| Compound | Space group | System | Theory | Remark | Result | measured |
|---|---|---|---|---|---|---|
| LiFePO4 | Pnma | on the r2SCAN+U structure | PBEsol with its own U and V | - | Fe spin moment 3.44 μB | ordered moment 3.93 μB (olivine, single crystal, for Fe, 10 K, single-crystal neutron diffraction) |
| ThOTe | P4/nmm, #129 | - | LDA | - | a-axis lattice constant 4.079 Å; cell parameter along the c axis 7.433 Å | a = 4.12, c = 7.56 Å (PbFCl type, X-ray diffraction) |
| Yb2Ti2O7 | Fd-3m | - | HSE06 | - | calculated direct gap E$_g$^dir 4.14 eV | - |
| half-Heusler HfCoSb | F-43m | - | r2SCAN | - | C$_{33}$ 305 GPa; C$_{44}$ 80.9 GPa; C$_{66}$ 80.9 GPa | - |
| C14 TiCr$_2$ | - | - | revTPSS | - | cell volume per atom 13.1 Å³ per atom | volume 14.05 Å³/atom (diffraction) |
| TmTe | Fm$\bar{3}$m, #225 | - | PET-OMat, harmonic, on a structure that the potential relaxed and DFT didn't | without LO-TO splitting | ω$_{max}$(Γ) 145 cm^-1 | zone-centre TO phonon 115 cm⁻¹ (IR reflectivity) |
| rock-salt PbSe | - | - | rVV10 | - | formation energy -0.57 eV per atom | formation enthalpy -102.93 kJ/mol, or -0.5334 eV/atom |
| bcc Cs | - | - | vdW-DF2 | - | a-axis lattice constant 5.990 Å | a = 6.141 Å (cI2, 298 K) |
| δ-Er$_2$S$_3$ | P2$_1$/m, #11 | - | LAK | - | formation energy -2.35 eV per atom | - |
| η-TiNi3 | P63/mmc | - | HSEsol | - | shear modulus of a randomly oriented polycrystal 116 GPa; isotropic modulus of elasticity E 299 GPa; isotropic Poisson's ratio 0.286; C$_{11}$ 402 GPa; C$_{12}$ 155 GPa; C$_{13}$ 138 GPa | - |
| tetragonal Mo5Si3 | I4/mcm | - | AM05 | - | formation energy -0.49 eV per atom | formation enthalpy -67 kcal/mol (tetragonal T1, 298 K) |
| Na$_3$VB$_6$O$_{13}$ | P2$_1$2$_1$2$_1$, #19 | - | PBEsol | - | a-axis lattice constant 7.678 Å; cell length b 10.229 Å; cell parameter along the c axis 12.573 Å | a = 7.736, b = 10.188, c = 12.57 Å (273 K, diffraction, on the paper's own axes) |
| NaH$_3$Se$_2$O$_6$ | P2$_1$/c, #14 | - | HSEsol | - | a-axis lattice constant 5.755 Å; cell length b 4.798 Å; cell parameter along the c axis 11.516 Å; lattice parameter β 118.05 deg | - |
| Na$_2$Ti$_3$O$_7$ | P2$_1$/m, #11 | - | rev-vdW-DF2 | without LO-TO splitting | ω$_{max}$(Γ) 883 cm^-1 | - |
| chalcopyrite ZnGeP2 | I-42d | - | B3LYP | of the electrons alone, at long wavelengths | optical refractive index 3.15; Δn 0.0449 | refractive index 3.1 (chalcopyrite, mid-infrared), size of the birefringence 0.039 (single crystal, positive uniaxial) |
| Bi$_2$Ge$_3$O$_9$ | P6$_3$/m, #176 | - | r2SCAN+rVV10, corrected for spin-orbit coupling | - | calculated direct gap E$_g$^dir 3.50 eV | - |